Computed values

Mg3Cd3S4Te2 (space group P3m1) / r2SCAN / density 4.011 g/cm³ / mean distance to the nearest neighbour 2.543 Å / lattice constant a 4.260 Å / lattice constant c 20.90 Å / mean distance from the Cd site to its 4 nearest neighbours 2.597 Å
ZnAl4P4S (space group #160) / HSE06 / density 2.677 g/cm³ / mean distance to the nearest neighbour 2.340 Å / lattice constant a 3.867 Å / lattice constant c 47.31 Å / mean distance from the Al site to its 4 nearest neighbours 2.362 Å
YAlF6 (space group #225) / PET-MAD-S 1.6 (machine-learned potential) / volume 16 Å³/atom
stannite-type Cu2ZnGeSe4, -3.6% [100] uniaxial strain / PET-MAD-S 1.6 (machine-learned potential) / volume 22 Å³/atom; vs experiment: unstrained Cu2ZnGeSe4 (I-42m): volume 21.73 Å³/atom (diffraction)
SrPdCuGe2 (space group #119) / HSE06 / volume 19 Å³/atom
CdMn2TiO6 (space group #146), in the unit cell of CdMn2SnO6 / GW (G0W0 from r²SCAN) / computed band gap 2.2 eV
Li2MgGeTe4 (space group #82), under biaxial strain of -1% in the (001) plane / r²SCANh / computed band gap 2.0 eV
LiVCoAl (space group F-43m), -2.4% biaxial strain in the (001) plane / HSE06 / computed band gap 0.7 eV
AgInSnTe4 (space group #82) / LDA / energy of formation -0.2 eV/atom
Pt3SeS3Te2 (space group #156), under biaxial strain of -1.2% in the (0001) plane / rVV10 / computed band gap 0.0 eV
MnCo (space group #51), at 2 GPa / r2SCAN / lowest optical phonon at the zone centre (negative if imaginary) 158.7 cm⁻¹
In4NAs3 (space group #8) / r²SCAN+D4 / energy of formation -0.2 eV/atom
CaMgSi (space group #186) / rMS-RPBEl (remark: doubtful: it includes the strain energy of another functional's geometry) / energy of formation -0.3 eV/atom
CdGa4Sb4S (space group #160) / PBEsol / elastic constant C44 24.33 GPa / Poisson's ratio (Hill average) 0.271 / longitudinal speed of sound in a polycrystal 4.074 km/s / transverse speed of sound in a polycrystal 2.284 km/s / elastic Debye temperature 249.8 K
scheelite ScVO4 / r²SCAN+D3(BJ) / static permittivity 21
vacancy-ordered double perovskite Rb2TeBr6, in the unit cell of Cs2TeBr6 / rSCAN / hole mass (harmonic mean over directions) 1.765 m_e
ScHf2Cu3 (space group #123) / LDA / density of states within about 0.2 eV of the Fermi level 1.110 states/eV per atom
La2CdCu (space group #38) / r²SCAN+D3(BJ)-ATM+SOC / density of states within about 0.2 eV of the Fermi level 1.035 states/eV per atom / mean Fermi velocity 2.610 10⁵ m/s
CaNiSi2 (space group #166) / MACE-MPA-0 (machine-learned potential) (remark: without LO-TO splitting) / top optical phonon 331 cm-1
MgGeN2 (space group #122), -3.6% equibiaxial strain in (110), other strain components zero / M06-SX / computed band gap 4.8 eV; vs experiment: MgGeN2 (Pna21): band gap 4.28 eV (film, optical transmittance)
Hf3ZrC4 (space group Pm-3m) / r2SCAN / phonon-limited resistivity at 300 K 16 μΩ cm
Pd3B2 (space group #167) / PBEsol / elastic constant C33 243.8 GPa / elastic constant C44 112.0 GPa / Poisson's ratio (Hill average) 0.356 / longitudinal speed of sound in a polycrystal 5.419 km/s / transverse speed of sound in a polycrystal 2.564 km/s / elastic Debye temperature 378.8 K
InAsO4 (space group #88) / MACE-MPA-0 (machine-learned potential) (remark: without LO-TO splitting) / top optical phonon 750 cm-1
Cs2YAgBr6 (space group Fm-3m) / HSE06 / computed smallest direct gap 4.932 eV
Rb3SO4F (space group #215) / vdW-DF3-opt2 / computed band gap 4.6 eV
Ti2Mo2S5Se3 (space group P3m1), +3.38% shear strain between [11-20] and [1-100] / rVV10 / lowest optical phonon at the zone centre (negative if imaginary) 13.79 cm⁻¹
Li2TaNbSe6 (space group R3) / r2SCAN / volume 22 Å³/atom
Cd4SeS2Te (space group Cm) / PET-OMat-S (machine-learned potential) / shear modulus (Hill average) 14.67 GPa / Young's modulus (Hill average) 39.64 GPa / highest zone-centre vibration of the computed cell 245.3 cm⁻¹ / Poisson's ratio (Hill average) 0.351 / longitudinal speed of sound in a polycrystal 3.553 km/s / transverse speed of sound in a polycrystal 1.701 km/s
Fr2WOCl5 (space group #107), under biaxial strain of +1% in the (001) plane / PET-MAD-S 1.6 (machine-learned potential) (remark: without LO-TO splitting) / top optical phonon 968 cm-1
HfVS2Te2 (space group #187), in the unit cell of HfMoS2Te2 / SCAN / net moment 0.2 μB/atom
CaAu2Si (space group #166) / optB86b-vdW / density of states within about 0.2 eV of the Fermi level 0.402 states/eV per atom / mean Fermi velocity 7.944 10⁵ m/s
YIn5O9 (space group #8) / WC / mean electron mass 0.19 m_e